triclinic C14H12N2O4 (P-1, No. 2) (external pressure of 3 GPa) was studied in rVV10 (remark: doubtful), where its me* equals 3.96 m0.
Within LDA, tetragonal manganese ruthenium silicide MnRu5Si4 (P4/mmm, No. 123) (remark: not the ground state) is found to have a total magnetic moment per atom of 0.35 μB/atom.
Within vdW-DF3-opt1, tetragonal titanium niobium antimonide TiNbSb (I4/mmm, No. 139) (remark: doubtful: it includes the strain energy of another functional's geometry) is found to have an E − E(I4mm) of -67.59 meV per atom.
Within r2SCAN, monoclinic ordered Mg0.5Zn0.5O (C2/m, No. 12) (external pressure of 8 GPa) is found to have a longest center-to-vertex distance in the Zn coordination polyhedron of 2.119 Å and a relative volume change of -3.946 %.
Within TASK, rhombohedral ordered RbAu3Sn0.5Si0.5 (R3m, No. 160) is found to have a median optical transition energy of 1.709 eV.
orthorhombic Al2B3N4As (Imm2, No. 44) was studied in r2SCAN+D3(BJ), where its atomic volume equals 10.1 Å³ per atom.
Within PET-OMat-S+D3(BJ) (machine-learned potential), tetragonal CsAlF4 (cesium tetrafluoroaluminate) (P4/mmm, No. 123) is found to have an atomic volume of 15.3 Å³ per atom. In the lab, CsAlF4 (P-62m) shows a volume of 16.12 Å³/atom (diffraction).
Within HSE06, orthorhombic Sc2Te3 (scandium(III) telluride) (Fddd, No. 70) (external pressure of 1.5 GPa) is found to have a unit-cell parameter a of 8.190 Å, a cell parameter along the b axis of 11.58 Å, a unit cell dimension c of 24.50 Å, a volumetric mass density of 5.407 g/cm3, an average nearest-neighbour interatomic distance of 2.889 Å and a minimum first-shell coordination distance d_min of Sc of 2.885 Å. In the lab, Sc2Te3 (Fddd) shows a = 8.222, b = 11.629, c = 24.608 Å (298 K, diffraction, on the paper's own axes). In the lab, Sc2Te3 (hexagonal) at ambient pressure shows a density of 5.29 g/cm³ (298 K).
AlNb2C MAX phase (P63/mmc, No. 194) (strained +1.2% in shear between [1-100] and [11-20]) was studied in PBEsol, where its DOS within ~0.2 eV of EF equals 0.396 states/eV per atom, its strain energy per atom equals 0.733 meV per atom and its τ equals 1.380 GPa.
monoclinic VPdAu6 intermetallic (C2/m, No. 12) was studied in SevenNet-l3i5 (machine-learned potential), where its lowest zone-center optical phonon frequency (negative if imaginary) equals 47.07 cm⁻¹.
Within GFN1-xTB (tight binding), Ga5P3As2 (C2) (+2.25% shear strain between [010] and [001]) is found to have a strain energy per atom of 1.585 meV per atom and a τ of 0.995 GPa.
Within r2SCAN+D3(BJ), LaZnAl2Ga (I4mm) (on the lattice of LaZnAl2Si) (remark: doubtful) is found to have a DOS within ~0.2 eV of EF of 0.264 states/eV per atom.
Within BLYP, tetragonal barium scandium iron oxide Ba2ScFeO6 (P4/mmm, No. 123) (parallel spin alignment) is found to have a total magnetic moment per atom of 0.34 μB/atom.
tetragonal MnNi6In intermetallic (P4/mmm, No. 123) was studied in SevenNet-0 (machine-learned potential), where its K0 equals 120 GPa.
Within Tersoff (force field), 21R-silicon carbide (-1% axial strain in the [1-100] direction) is found to have an atomic volume of 10.3 Å³ per atom. In experiments on unstrained SiC (P3m1), the volume is 10.34 Å³/atom (diffraction).
NpF3 (P63/mmc) was studied in PBEsol, where its unit-cell parameter a equals 4.083 Å, its unit cell dimension c equals 7.186 Å, its volumetric mass density equals 9.414 g/cm3 and its average nearest-neighbour interatomic distance equals 2.365 Å. Experiment gives it c = 7.288 Å (LaF3 type (tysonite)). Experiment gives NpF3 (hexagonal, P-3c1) a density of 8.95 g/cm³.
Within LDA, orthorhombic hafnium titanium nitride HfTi2N2 (Immm, No. 71) is found to have a DOS within ~0.2 eV of EF of 0.399 states/eV per atom.
Within rev-vdW-DF2, tetragonal zirconium boride Zr3B2 (P4/mbm, No. 127) is found to have a DOS within ~0.2 eV of EF of 1.032 states/eV per atom.
rocksalt indium phosphide (-0.5% equibiaxial strain in (001)) was studied in PBEsol, where its calculated band gap Eg equals 0.00 eV. Experimentally, unstrained InP (sphalerite, F-43m) has a band gap of 1.35 eV (at Γ).
Within PET-OMat-S (machine-learned potential), hexagonal MnCo3 intermetallic (P63/mmc, No. 194) is found to have an isotropic shear modulus μ (Hill approximation) of 139.5 GPa, a Hill Young's modulus EH of 310.6 GPa, an elastic constant C11 of 334.3 GPa, an elastic constant C12 of 32.93 GPa, an elastic constant C13 of 22.77 GPa and an elastic constant C33 of 381.1 GPa.
Within PBEsol, Ta4MgC2As (P-6m2) (remark: without LO-TO splitting) is found to have a highest-frequency Γ mode without LO–TO splitting of 663 cm⁻¹.
Within PBEsol, Na4Li4HfTiO8 (P-1) (remark: doubtful) is found to have a me* of 2.03 m0.
Within r2SCAN, tetragonal ordered Sr0.2Ca0.8Ag (P4/mmm, No. 123) (-0.5% equibiaxial strain in (001)) is found to have a DOS within ~0.2 eV of EF of 0.682 states/eV per atom, a strain energy per atom of 0.322 meV per atom and a ⟨σ∥⟩ (tension positive) of -0.386 GPa.
monoclinic SnGe2SeTe2 (Cm, No. 8) (+0.75% axial strain in the [010] direction) was studied in mBJ, where its calculated band gap Eg equals 0.65 eV.
Within r2SCAN, Ir8Co (I4/mmm) is found to have an atomic volume of 13.8 Å³ per atom.
Within r2SCAN, orthorhombic magnesium mercury telluride MgHg2Te3 (Imm2, No. 44) is found to have a K0 of 39 GPa.
tetragonal CrLaCl2F4 (I4/mmm, No. 139) (+2% equibiaxial strain in (001)) was studied in PBEsol+SOC, where its maximum local spin moment equals 2.791 μ_B and its largest magnitude of the atomic orbital moment μL equals 0.046 μ_B.
Within revTPSS, cubic IrRu7 intermetallic (Fm-3m, No. 225) (remark: doubtful: it includes the strain energy of another functional's geometry) is found to have a formation enthalpy of 0.07 eV/atom.
Within HSE06, tetragonal InY2Pd3 intermetallic (P4/mmm, No. 123) is found to have a formation enthalpy of -0.93 eV/atom.
monoclinic H4FeO2Br2 (C2/m, No. 12) was studied in r2SCAN, where its formation enthalpy equals -0.98 eV/atom.
Within r2SCAN+D3(BJ), C10H8BrN3O2 (P21/m) (remark: doubtful) is found to have a cell parameter along the b axis of 6.729 Å.
Within r2SCAN, Os2BC3 (Fmm2) is found to have an elastic Debye temperature θD of 495.9 K.